First-principles data

Formula, Space group, Case, Functional, Result, measured
pyrite-type manganese diselenide, -, on the r2SCAN structure, r²SCAN0, computed smallest direct gap 2.77 eV, -
cubic cesium lead chloride, -, -, optB86b-vdW, unit-cell parameter a 5.644 Å, a = 5.605 Å (diffraction)
Ta4AlC3, P63/mmc, -, MS2, mean atomic volume 13 Å³/atom, "volume 12.64 Å³/atom (293 K, diffraction)"
Ag2KS4Sb, I-42m, -, PBEsol, ΔEf -0.4 eV atom⁻¹, -